Formula	Space group	Case	measured	Theory	Volume [Å³ per atom]
rhombohedral CuBiTe₂	R-3m	-	-	DFT (PBEsol)	25.7
orthorhombic KSn₃P₃	Pnma	uniaxially strained by -1.2% along [010]	-	DFT (PBE)	29.4
Sr2AlBiO6	Fm-3m	at 9 GPa	-	MACE-MPA-0 (machine-learned potential)	12.4
AlBN2	P-4m2	-2.4% biaxial strain in the (001) plane	-	DFT-LDA	7.6
β-trisilicon tetranitride	-	uniaxially strained by +3% along [11-20]	unstrained Si3N4 (P63/m): volume 10.42 Å³/atom (diffraction)	DFT (PBE)	10.8
LiVNBr	P-6m2	at 4 GPa	-	PBE+D3(BJ)	11.8
monoclinic TiNbGe₂Si₂	C2	-	-	PET-MAD-S 1.6 (machine-learned potential)	15.1
cubic Ca₂AuAs	Fm-3m	-	-	CHGNet 0.3.0 (machine-learned potential)	24.3